* orthorhombic Hf1 O6 Sr2 Zr1 (Pmm2), at 9 GPa: PBE0@PBE computed bandgap energy 6.20 eV
* orthorhombic Al1 In1 Mg1 O4 (Imma), -2.25% biaxial strain in the (001) plane: r2SCAN+D3(BJ) hole eff. mass (directional harmonic avg.) 1.535 m0
* rhombohedral Al1 Au1 (R-3m): DFT (r2SCAN) E_form -0.28 eV/atom; vs measured: Al1 Au1 (phase not stated): formation enthalpy -77.4 kJ/mol (assumed ordered)
* PbSi4C3Ge2 (P3m1): DFT-PBEsol cell volume per atom 15.0 A^3/atom
* monoclinic Ga2 In1 N3 (Cm), +3% biaxial strain in the (001) plane: HSE06@PBE computed bandgap energy 1.71 eV
* trigonal Al1 In1 N3 Y1 (P3m1), -3% biaxial strain in the (0001) plane: DFT-PBEsol a 3.134 angstrom, lattice parameter c 7.900 angstrom, ρ 6.738 g/cc, mean nearest-neighbour (NN) spacing 2.199 angstrom, minimum first-shell coordination distance d_min of Al 2.111 angstrom, longest Al bond length in the first coordination shell 2.132 angstrom
* tetragonal Na1 P1 Zn1 (P4/nmm), +3% uniaxial strain along [001]: GW (G₀W₀@PBE) computed E_g (direct) 1.585 eV
* trigonal Al5 As6 Ga1 (P3m1): HSE06@PBE computed bandgap energy 2.02 eV
* orthorhombic Al1 Cu2 In1 O4 (Imm2), -3% biaxial strain in the (100) plane, other dimensions held: DFT-PBEsol electron effective mass m* 0.62 m0
* orthorhombic S2 Se1 Zn3 (Imm2): DFT-PBEsol min. optical phonon freq. at Γ (imag. as negative) 76.79 1/cm, ⟨ε_∞⟩ 6.490, static refractive index n(0) averaged over directions 2.548
* hexagonal Au2 In1 (P63/mmc): RPBE computed bandgap energy 0.00 eV
* cubic Ca1 Li1 Nb1 O6 Sn1 (F-43m): DFT-PBEsol cell volume per atom 12.6 A^3/atom
* cubic Ba2 Lu1 Nb1 O6 (Fm-3m): PET-OMat-S (machine-learned potential) v_L (polycrystal) 6.017 km s⁻¹, v_t (polycrystal) 3.500 km s⁻¹, θ_D^el 467.4 K
* orthorhombic As1 In8 P7 (Fmm2), +1% biaxial strain in the (001) plane: DFT-PBEsol longest In bond length in the first coordination shell 2.628 angstrom, ε_⊥ (normal to the (001) plane) -1.125 %
* orthorhombic Cu1 In1 S1 Se1 (Pmm2): HSE03 computed bandgap energy 0.73 eV; vs measured: Cu1 In1 S1 Se1 (alloy, I-42d): band gap 1.2 eV
* orthorhombic Co3 Pt1 Si4 (Amm2), +1.5% biaxial strain in the (010) plane, other dimensions held: DFT-PBEsol (remark: doubtful) energy relative to the unstrained structure 7.689 meV atom⁻¹
* orthorhombic As3 In5 P2 (Imm2): r2SCAN+rVV10 computed bandgap energy 0.37 eV; vs measured: As3 In5 P2 (alloy, F-43m): band gap 0.79 eV (film, 77 K, photoluminescence)
* Ti2CSn MAX phase (P63/mmc), +4.5% shear strain between [0001] and [1-100]: DFT (r2SCAN) mean nearest-neighbour (NN) spacing 2.316 angstrom, minimum first-shell coordination distance d_min of Sn 2.879 angstrom, longest Sn bond length in the first coordination shell 3.170 angstrom
* hexagonal La1 Si2 Zn3 (P6/mmm), started as P63/mcm: DFT-PBEsol E_form -0.21 eV/atom
* Pb2HfTiO6 (Amm2): PW91 (remark: doubtful) electron effective mass m* 0.84 m0
* CdI2-type magnesium iodide, +1.6% biaxial strain in the (0001) plane: r2SCAN+D3(BJ) computed E_g (direct) 4.287 eV
* Cd2ZnS2Se (I-4m2), +1% biaxial strain in the (001) plane: DFT-PBEsol a 4.091 angstrom, lattice parameter c 17.20 angstrom, ρ 4.998 g/cc, mean nearest-neighbour (NN) spacing 2.462 angstrom, minimum first-shell coordination distance d_min of Zn 2.368 angstrom, longest Zn bond length in the first coordination shell 2.368 angstrom
* CsCl-type RuSi (Pm-3m), at 6 GPa: DFT-PBEsol cell volume per atom 12.1 A^3/atom
* hexagonal SnC (tin carbide) (P-6m2): DFT (r2SCAN) density of states within about 0.2 eV of the Fermi energy 0.435 states/eV per atom, average band velocity magnitude at E_F 8.306 10⁵ m/s, energy difference ΔE with respect to the P63mc phase 943.0 meV atom⁻¹